Compound & Symmetry & Functional & r²SCAN energy gap without spin-orbit interaction [eV] & experiment \\
\hline
Bi6 Ga1 Nb3 O18 & No. 1 & r2SCAN & 2.84 & - \\
I1 P1 S1 & No. 19 & r2SCAN & 2.29 & - \\
Al2 La3 O9 Sc1 & No. 164 & r2SCAN & 3.78 & - \\
Mg1 Na2 Te2 & No. 72 & r2SCAN & 2.83 & - \\
Ac2GaAlO6 & Fm-3m & r2SCAN & 4.69 & - \\
GaAlF6 & R-3 & r2SCAN & 7.41 & - \\
C15H10Br4N2 & P-1 & r2SCAN & 2.42 & - \\
Ag1 Cl6 In1 Rb2 & No. 148 & r2SCAN & 1.80 & - \\
C8H16N2O4 & No. 4 & r2SCAN & 5.03 & - \\
Be1 Cl3 Fr1 & No. 12 & r2SCAN & 6.35 & - \\
As1 Sb1 Se1 Sn1 & No. 160 & r2SCAN & 1.05 & - \\
Cd1 O6 Te2 Tl2 & No. 12 & r2SCAN & 1.87 & - \\
Rb2 Se4 W1 & No. 62 & r2SCAN & 1.56 & - \\
Ba3 O4 Sn1 & No. 31 & r2SCAN & 2.30 & - \\
Ga1 Ge1 S1 & No. 166 & r2SCAN & 0.43 & - \\
C6H6N2O2S & No. 14 & r2SCAN & 3.32 & - \\
Cd3ZnO4 & Pmn21 & r2SCAN & 0.27 & Cd3ZnO4 (alloy, Fm-3m): optical gap = 2.8 eV \\
C2H6AlBr3Te & No. 57 & r2SCAN & 3.98 & - \\
Br6 Fr2 Rb1 Y1 & No. 225 & r2SCAN & 4.81 & - \\
F4 K1 Na1 O2 W1 & No. 129 & r2SCAN & 2.71 & - \\
Ac2 F4 Se1 & No. 166 & r2SCAN & 4.28 & - \\
Cd1 Mg1 Rb4 Sn2 & No. 12 & r2SCAN & 0.39 & - \\
Ce2 Na1 Rb3 Te6 & No. 12 & r2SCAN & 0.88 & - \\
MgScAlO4 & Imma & r2SCAN & 4.33 & - \\
RaSrHfSnO6 & F-43m & r2SCAN & 4.64 & - \\
Ca2 F8 Zr1 & No. 121 & r2SCAN & 7.31 & - \\
In1 P1 S4 & No. 112 & r2SCAN & 2.49 & In1 P1 S4 (I-4): band gap = 3.44 eV \\
C1 Cl2 Hg2 N2 & No. 14 & r2SCAN & 2.24 & - \\
O7 Ti2 Tl2 & No. 12 & r2SCAN & 2.19 & - \\
CsAc(SO4)2 & P21/m & r2SCAN & 6.45 & - \\
Mg3Sn(CO3)4 & R32 & r2SCAN & 4.36 & - \\
Cu1 Ga5 S8 & No. 111 & r2SCAN & 1.39 & Cu1 Ga5 S8 (amorphous): band gap = 2.0 eV (film, spray-pyrolysed) \\